First-principles data

Ga₅AlP₄As₂(010) (Cm, no. 8), 17.5-Å-thick slab
functional: HISS+SOC
electron affinity: 4.1 eV

Mg₃BN₃ (P4/mmm, no. 123), Ni substitutional on B, 1/4 substitution
functional: HSEsol
remark: doubtful
computed widest gap near the Fermi level: 0.859 eV

Mn₂FeB₂(101) (P4/mbm, no. 127), 5.1-Å-thick slab
functional: PBEsol+SOC
work function: 4.3 eV

Sc4Ge2O (I4/mmm), Sn substituting for Ge, 1 in 10
functional: LDA
remark: doubtful: it includes the strain energy of another functional's geometry
substitution energy: 0.4 eV

LaAu10Ag2 (P-1), Cd substituting for Au (site 5 of 6), 1 in 20
functional: HISS
density of states within about 0.4 eV of the Fermi level: 0.260 states/eV per atom

Hg₈MgCdSe₈Te₂ (C2, no. 5)
functional: PBEsol
energy of formation: -0.3 eV/atom

Ni₂CuAl₃ (P4/mmm, no. 123), Mn substitutional on Cu, 1/4 substitution
functional: r2SCAN
remark: doubtful
net spin moment of the cell: 3.294 μB

Tl₂Te₃ (C2/c, no. 15)
functional: r2SCAN
volume: 35 Å³/atom
measured: Tl2Te3 (Cc): volume 32.91 Å³/atom (diffraction)

Nb₃W₄Mo(110) (P4mm, no. 99), 9.0-Å-thick slab
functional: HSEsol
computed band gap: 0.0 eV

Sr₂NH(10-10) (R-3m, no. 166), 5.4-Å-thick slab
functional: HSE06
computed band gap: 0.5 eV

Pb₇S₂Se₂Te₃ (C2/m, no. 12), neutral Li interstitial, supercell size: 42 atoms
functional: vdW-DF-cx
computed widest gap near the Fermi level: 0.478 eV
computed gap between filled and empty levels: 0.000 eV

Ag₃AuSe₂ (I4₁32, no. 214), Sb substitutional on Se, 1/8 substitution
functional: PET-OMAD-S (machine-learned potential)
substitution energy: 0.7 eV

Al7P2As5 (Imm2), Sb substituting for As (site 3 of 3), 1 in 10
functional: LDA
remark: doubtful: it includes the strain energy of another functional's geometry
substitution energy: 0.9 eV

CrB-type NbB (Cmcm), Pd substituting for Nb, 1 in 14
functional: r2SCAN+D3(BJ)+SOC
substitution energy: 2.7 eV

In2Al2PSb2As (Cmm2)
functional: HSE06
energy of formation: -0.3 eV/atom

Ti₅Mo₃C₂N₂ (C2, no. 5), neutral N vacancy defect, 36-atom simulation cell, with respect to the elemental phases
functional: PET-OMAD-S (machine-learned potential)
defect formation energy: 4.0 eV